Simulation summary

* SrSnF₆ (P312, No. 149): SevenNet-l3i5 (machine-learned potential) volume per atom 18.1 A^3/atom
* BaSrPtI (P2₁/m, No. 11): PET-MAD-S 1.6 (machine-learned potential) transverse sound velocity vt of the polycrystalline aggregate 1.536 km s⁻¹, Debye temperature ΘD from the average sound velocity 156.2 K
* YInS₂ (P6₃/mmc, No. 194): LC-ωPBE calculated energy band gap 5.51 eV
* Hf₄NbMoC₆ (C2/m, No. 12): WC calculated energy band gap 0.00 eV
* BaCaP₂As₂ (P-1, No. 2): GGA-PBEsol DOS near EF (about ±0.4 eV) 0.219 states/eV per atom, highest Γ-point phonon frequency of the simulation cell 382.0 cm-1, mixing energy relative to BaPAs and CaPAs in the P21/m structure 46.28 meV atom⁻¹
* WNi₃In₂ (P4/mmm, No. 123), fixed WNi₃Mg₂ cell: HSE DOS near EF (about ±0.2 eV) 0.472 states/eV per atom
* HfMo₂Si₂C₅ (P3m1, No. 156): r²SCAN (remark: without LO-TO splitting) highest-frequency Γ mode without LO–TO splitting 789 cm-1
* PtCd2In (P4/mmm): GGA-PBEsol DOS near EF (about ±0.2 eV) 0.303 states/eV per atom, avg. Fermi velocity vF 10.85 10⁵ m/s, G_Hill 21.21 GPa, E_Hill 59.76 GPa, elastic modulus C11 139.7 GPa, elastic modulus C12 102.2 GPa
* BeZnS₂ (R3m, No. 160), (0001) in-plane biaxial strain of +1.6%, no out-of-plane cell relaxation: GGA-PBEsol elastic strain energy 4.556 meV atom⁻¹, average of the two in-plane principal stresses (tension taken as positive) 3.048 GPa
* TaW₇ (P4/mmm, No. 123): GFN1-xTB (tight binding) minimum optical phonon frequency ω_min at the Γ point (imaginary modes negative) 110.1 cm-1
* BaSrAlNbO₆ (F-43m, No. 216): PET-OMat-S (machine-learned potential) (remark: doubtful: the cell and its end members may not have kept one structure) mixing energy relative to Sr₂AlNbO₆ and Ba₂AlNbO₆ in the Fm-3m structure 7.67 meV atom⁻¹
* InAlP2 (P-4m2), +1% biaxial strain in the (110) plane: DD-RSH-CAM calculated energy band gap 2.16 eV; vs measured: Al0.5In0.5P (alloy, F-43m): smallest direct gap 2.61 eV (film, 6e+17 carriers per cm³, p-type cladding layer in laser structure, photoreflectance)
* CaSnTe₂ (P4/mmm, No. 123): SevenNet-l3i5 (machine-learned potential) heat of formation -0.95 eV atom⁻¹
* Na2BiSbSe4 (P2/m): HSE minimum optical phonon frequency ω_min at the Γ point (imaginary modes negative) -36.13 cm-1
* A15 V₃Sn, ε_biax = -0.5% in the (001) plane: CHGNet 0.3.0 (machine-learned potential) (remark: without LO-TO splitting) highest-frequency Γ mode without LO–TO splitting 216 cm-1
* TiMo₃C₂N₂ (P-3m1, No. 164): GGA-PBEsol heat of formation -0.54 eV atom⁻¹
* KNa₂Sb (Fm-3m, No. 225): PET-MAD-S 1.6 (machine-learned potential) volume per atom 28.4 A^3/atom
* ZrSi2C3 (Imm2), -3% uniaxial strain along [010]: HSE minimum optical phonon frequency ω_min at the Γ point (imaginary modes negative) 168.0 cm-1
* BaPdHgGa (R3m, No. 160): HSE minimum optical phonon frequency ω_min at the Γ point (imaginary modes negative) 62.27 cm-1
* Ga3AlN4 (P3m1), +2.4% biaxial strain in the (0001) plane: WC calculated Eg (direct) 2.006 eV; vs measured: Ga3AlN4 (alloy, P63mc): band gap 3.95 eV (film, 106 nm, 300 K, spectroscopic ellipsometry)
* Sn₂TaNbO₇ (Cm, No. 8): r²SCAN volume per atom 14.1 A^3/atom
* RuCu2Al2 (Cm): r²SCAN heat of formation -0.31 eV atom⁻¹
* BaMn₂Bi₂ (P-3m1, No. 164): GGA-PBEsol (remark: not the ground state) DOS near EF (about ±0.2 eV) 1.072 states/eV per atom, spin polarisation of the electronic states near the Fermi level -50.68 %, largest on-site spin moment 4.196 Bohr magnetons; vs measured: BaMn2Bi2 (ThCr2Si2-type, I4/mmm): ordered moment 3.83 μB (single crystal, for Mn, 4 K, single-crystal neutron diffraction)
* Co2Sn2Ge (P-3m1): r²SCAN heat of formation 0.15 eV atom⁻¹
* Sc₃AuIn₂ (P4/mmm, No. 123): N12 DOS near EF (about ±0.2 eV) 0.900 states/eV per atom
* PbGe₇ (R3, No. 146): GGA-PBEsol minimum optical phonon frequency ω_min at the Γ point (imaginary modes negative) 34.96 cm-1
* Ca₄AsPO (I4mm, No. 107): GGA-PBEsol elastic modulus C33 109.2 GPa, elastic modulus C44 39.78 GPa, ν (Hill average) 0.214, longitudinal wave speed cL in a polycrystal 6.253 km s⁻¹, transverse sound velocity vt of the polycrystalline aggregate 3.774 km s⁻¹, Debye temperature ΘD from the average sound velocity 446.0 K
* PbGeSi₃ (R3m, No. 160): PET-MAD-S 1.6 (machine-learned potential) (remark: without LO-TO splitting) highest-frequency Γ mode without LO–TO splitting 470 cm-1
* AlB2-type ScB₂ (P6/mmm, No. 191), uniaxial strain ∥ [0001]: +1.5%: rVV10 volume per atom 10.2 A^3/atom; vs measured: unstrained ScB2 (P6/mmm): volume 10.08 Å³/atom (diffraction)
* LiBSnO₄ (I-4, No. 82): optPBE-vdW heat of formation -2.14 eV atom⁻¹
* Hf₃Te₂Se (R32, No. 155): LDA (remark: without LO-TO splitting) highest-frequency Γ mode without LO–TO splitting 209 cm-1
* ZrIrNiSi2 (I-4m2): SevenNet-0 (machine-learned potential) elastic modulus C44 41.82 GPa, ν (Hill average) 0.396, longitudinal wave speed cL in a polycrystal 5.235 km s⁻¹, transverse sound velocity vt of the polycrystalline aggregate 2.173 km s⁻¹, Debye temperature ΘD from the average sound velocity 297.7 K